First-principles data

1. RuScLiGe (F-43m, no. 216): DFT-r2SCAN mean atomic volume 15 A^3/atom
2. Mo₃ThK₂O₁₂ (C2/c, no. 15): DFT-r2SCAN mean atomic volume 15 A^3/atom [observed: volume 15.38 Å³/atom (293 K, diffraction)]
3. KSbF₆ (P4₂/mcm, no. 132): r2SCAN+rVV10 mean atomic volume 16 A^3/atom
4. BaMgScF7 (Amm2): DFT-r2SCAN mean atomic volume 14 A^3/atom